Calculated properties

Experimentally, Fe0.5Ni0.5 (alloy, Fm-3m) has a saturation moment per atom of 1.69 μB (experimental value quoted from Swartzendruber et al.). NiFe in No. 227 was studied in LDA, where its net magnetic moment μ equals 1.43 Bohr magnetons per atom.
In the lab, SrZrO3 (Pnma) shows a volume of 13.79 Å³/atom (diffraction). Within PET-OMat-S (machine-learned potential), tetragonal perovskite SrZrO₃ is found to have a mean atomic volume of 14.2 Å³ per atom.
Within PBEsol, GeTiO3 in R-3 (-1% biaxial strain in the (0001) plane) is found to have an electron band mass of 1.41 m0.
ZnPbO₂ in No. 99 (pressurized to 3 GPa) was studied in PBEsol, where its computed energy gap equals 1.40 eV.